First-principles data

Task: estimate the r2SCAN result for Cu2Ta4O11 in C2/c.
Answer: modulus of rigidity 44 GPa and Young's modulus E 124 GPa

Q: What does PBEsol give for TiCrIr2 in I4/mmm?
A: The modulus of rigidity is 127 GPa and the Young's modulus E is 327 GPa.

Task: estimate the r2SCAN result for Ca2HfCrC2N2 in P6_3/mmc.
Answer: modulus of rigidity 121 GPa and Young's modulus E 290 GPa

Q: What does r2SCAN give for LiHf4B6 in P-6m2?
A: The modulus of rigidity is 72 GPa and the Young's modulus E is 182 GPa.

Q: What does r2SCAN+rVV10 give for Cu2CdSiS4 in I-42m?
A: The modulus of rigidity is 31 GPa and the Young's modulus E is 82 GPa.

Task: estimate the r2SCAN result for ZnTiN2 in I-42d.
Answer: modulus of rigidity 63 GPa and Young's modulus E 169 GPa

Task: estimate the r2SCAN result for MnCrTa2N2 in P4mm.
Answer: modulus of rigidity 135 GPa and Young's modulus E 337 GPa

Q: What does r2SCAN give for Ni2GeSi in P21/m?
A: The modulus of rigidity is 80 GPa and the Young's modulus E is 206 GPa.

Q: What does r2SCAN give for Zn7Be7Se10S4 in Fdd2?
A: The modulus of rigidity is 44 GPa and the Young's modulus E is 110 GPa.

Q: What does r2SCAN give for La3Re3O11 in Pn-3?
A: The modulus of rigidity is 82 GPa and the Young's modulus E is 211 GPa.

When CaGeO3 (Pnma) is measured, the shear modulus is 109 GPa (perovskite, isotropic aggregate).
Task: estimate the r2SCAN result for CaGeO3 perovskite in Pnma.
Answer: modulus of rigidity 116 GPa and Young's modulus E 292 GPa

Task: estimate the r2SCAN result for Mn4B3N in P-6m2.
Answer: modulus of rigidity 154 GPa and Young's modulus E 380 GPa

Q: What does r2SCAN+rVV10 give for C5N4 in R3c?
A: The modulus of rigidity is 9 GPa and the Young's modulus E is 22 GPa.

Task: estimate the r2SCAN result for NaNbO3 in Fd-3m.
Answer: modulus of rigidity 76 GPa and Young's modulus E 186 GPa

Task: estimate the r2SCAN+U result for BaCoF4 in Cmc21.
Answer: modulus of rigidity 26 GPa and Young's modulus E 69 GPa

As measured, CuO (C2/c) has a shear modulus of 47 GPa (polycrystal, measured elastic data extrapolated to full density) and a Young's modulus of 125 GPa (polycrystal, measured elastic data extrapolated to full density).
Task: estimate the r2SCAN+U result for CuO in R-3c.
Answer: modulus of rigidity 36 GPa and Young's modulus E 99 GPa

Q: What does r2SCAN give for AlTi3O6 in Cc?
A: The modulus of rigidity is 105 GPa and the Young's modulus E is 268 GPa.

Task: estimate the r2SCAN result for Rh2BeAl in P4/mmm.
Answer: modulus of rigidity 119 GPa and Young's modulus E 303 GPa

Q: What does r2SCAN give for Cd4TlBiAs4 in P2/m?
A: The modulus of rigidity is 25 GPa and the Young's modulus E is 63 GPa.

Q: What does r2SCAN+rVV10 give for HfV6Te8 in P-3m1?
A: The modulus of rigidity is 38 GPa and the Young's modulus E is 96 GPa.

Q: What does r2SCAN give for BaVO3 in P6_3/mmc?
A: The modulus of rigidity is 86 GPa and the Young's modulus E is 216 GPa.

Task: estimate the r2SCAN+U+rVV10 result for Ni2ZrRuCl12 in P312.
Answer: modulus of rigidity 12 GPa and Young's modulus E 30 GPa

Q: What does r2SCAN give for VCrCo2Si2 in Pmn2_1?
A: The modulus of rigidity is 115 GPa and the Young's modulus E is 278 GPa.

Task: estimate the r2SCAN+rVV10 result for Sc2CHF in R-3m.
Answer: modulus of rigidity 47 GPa and Young's modulus E 117 GPa